DFT results

cadmium chloride (CdCl2) in R-3m (-1% biaxial strain parallel to (0001)) was studied in PBE+D3, where its volume per atom equals 25 Å³/atom. As measured, unstrained CdCl2 (R-3m) has a volume of 24.94 Å³/atom (diffraction).

hexagonal YGaO3 in P63cm was studied in r²SCAN, where its volume per atom equals 12 Å³/atom.